Formula & Space group & Case & Theory & Remark & Result & measured \\
\hline
O₃PbZr & Amm2, No. 38 & - & TASK & - & theoretical lowest direct bandgap 4.361 eV & - \\
In2GaAlSb4 & R3m & - & DFT-LDA & - & Hill shear modulus 25.97 GPa; isotropic Young's modulus in the Voigt–Reuss–Hill (VRH) scheme 66.46 GPa; C11 87.92 GPa; C12 33.79 GPa; C13 28.04 GPa; C33 96.77 GPa & - \\
K3SbS4 & Cmc21 & +2% biaxial strain in the (001) plane, other dimensions held & MACE-MPA-0 (machine-learned potential) & - & energy relative to the unstrained structure 2.447 meV/atom; mean in-plane stress σ∥ (positive = tensile) 0.601 GPa & - \\
Al₃Co & P4/mmm, No. 123 & +1.6% biaxial strain in the (001) plane & PET-OMat-S (machine-learned potential) & without LO-TO splitting & ω_max(Γ) 286 1/cm & - \\
beta-BiI & C2/m, No. 12 & +1.2% biaxial strain in the (100) plane & HSE06@PBE & - & theoretical Eg 1.01 eV & unstrained BiI (C2/m): band gap = 0.09 eV (ARPES) \\
Ga₂Zr & Fddd, No. 70 & on the lattice of ZrSn2 & rSCAN & - & N(E) within ~0.2 eV of EF 1.028 states/eV per atom & - \\
4H-SiC & P63mc & +1% biaxial strain in the (0001) plane & GGA-PBE & - & harmonic mean of the directional hole effective masses 0.611 m_e; energy relative to the unstrained structure 3.667 meV/atom; mean in-plane stress σ∥ (positive = tensile) 5.567 GPa & unstrained SiC (4H, P63mc): hole mass = 1 m_e (300 K) \\
YSc5GaN7 & Cm & - & mBJ & - & harmonic mean of the directional hole effective masses 0.526 m_e & - \\
rutile TiO2 & P42/mnm & -1.5% biaxial strain in the (001) plane & GGA-PBE & - & out-of-plane strain ε⊥ for the (001) orientation 1.010 % & - \\
SSe₃SnV & - & 2D slab, +1.6% biaxial strain in its plane & MACE-MPA-0 (machine-learned potential) & - & energy relative to the unstrained structure 3.533 meV/atom; mean in-plane stress (σxx + σyy)/2 (negative in compression) 0.848 N/m & - \\
Li2TaNbO6 & R-3 & +4.5% shear strain between [11-20] and [1-100] & SevenNet-l3i5+D3(BJ) (machine-learned potential) & - & energy relative to the unstrained structure 6.220 meV/atom; shear stress component 4.109 GPa & - \\
MgCdZn2O4 & Pm & -1% uniaxial strain along [001] & HSE06@PBE & - & theoretical lowest direct bandgap 2.408 eV & - \\
SSe₇W₄ & Pm, No. 6 & +2.4% shear strain between [010] and [001] & GFN1-xTB (tight binding) & - & theoretical lowest direct bandgap 1.523 eV & - \\
Ba₂O₆SnTi & Fm-3m, No. 225 & - & GGA-PBE & - & mean atomic volume 13.9 Å3/atom & - \\
GaAl3O6 & R3 & - & MACE-MPA-0 (machine-learned potential) & - & mean atomic volume 9.0 Å3/atom & - \\
Ni6InAs & P4/mmm & -1.2% biaxial strain in the (100) plane & GGA-PBEsol & - & energy relative to the unstrained structure 2.683 meV/atom; mean in-plane stress σ∥ (positive = tensile) -2.995 GPa & - \\
CLi₂O₃ & C2/m, No. 12 & - & PET-OMAD-S (machine-learned potential) & - & mean atomic volume 9.0 Å3/atom & CLi2O3 (C2/c): volume = 9.73 Å³/atom (diffraction) \\
SnSiGe2 & P3m1 & - & MS2 & - & mean atomic volume 24.7 Å3/atom & - \\
Al₅GaN₆ & P31m, No. 157 & +2% biaxial strain in the (11-20) plane & GGA-PBE & - & out-of-plane strain ε⊥ for the (11-20) orientation -1.143 % & - \\
BiGeSbTe₄ & C2/m, No. 12 & +1% biaxial strain in the (010) plane & r²SCAN & doubtful: the average over energy may be far from the value at the Fermi level itself, and can even change the other way & N(E) within ~0.4 eV of EF 0.411 states/eV per atom & - \\
Bi₂S₃ & - & 2D slab, -1% biaxial strain in its plane & PBE0@PBE & - & EA 4.71 eV & - \\
anti-Ruddlesden-Popper Sr4P2O & I4/mmm & +4.5% biaxial strain in the (001) plane & HSE06@PBE & - & theoretical lowest direct bandgap 1.870 eV & - \\
Ge₃Si & P-6m2, No. 187 & - & Tersoff (force field) & without LO-TO splitting & ω_max(Γ) 429 1/cm & - \\
MoNbS₈W₂ & P3m1, No. 156 & - & GFN1-xTB (tight binding) & - & mean atomic volume 17.0 Å3/atom & - \\
BiLi₅O & F-43m, No. 216 & at 8 GPa & PBE+D3(BJ)+SOC & - & theoretical lowest direct bandgap 0.289 eV & - \\
S₂Zr & - & 2D slab, +0.75% uniaxial strain along a shortest lattice vector & WC & - & lowest optical phonon frequency at Γ (imaginary shown as negative) 151.5 1/cm & - \\
Mo₃Se₃Te₅W & Pm, No. 6 & -1.5% biaxial strain in the (001) plane & PBE+D3(BJ) & - & N(E) within ~0.4 eV of EF 0.320 states/eV per atom; energy relative to the unstrained structure 5.269 meV/atom; mean in-plane stress σ∥ (positive = tensile) -2.489 GPa & - \\
GeN₂Si & R3m, No. 160 & +2% biaxial strain in the (0001) plane & MACE-MPA-0+D3(BJ) (machine-learned potential) & - & energy relative to the unstrained structure 9.742 meV/atom; mean in-plane stress σ∥ (positive = tensile) 5.889 GPa & - \\
C₂PbSi & P-4m2, No. 115 & - & r²SCAN0 & - & theoretical lowest direct bandgap 2.626 eV & - \\
Al₃Co₃TaTi & P-4m2, No. 115 & - & EAM (force field) & without LO-TO splitting & ω_max(Γ) 329 1/cm & - \\
As₂Cu₃I₂Ta & Cmm2, No. 35 & at 6 GPa & r²SCAN0 & - & theoretical lowest direct bandgap 2.046 eV & - \\
WMoN & I41md & -2% uniaxial strain along [110] & PET-MAD-S 1.6 (machine-learned potential) & - & energy relative to the unstrained structure 4.508 meV/atom; longitudinal stress in uniaxial tension (+) or compression (−) -6.192 GPa & - \\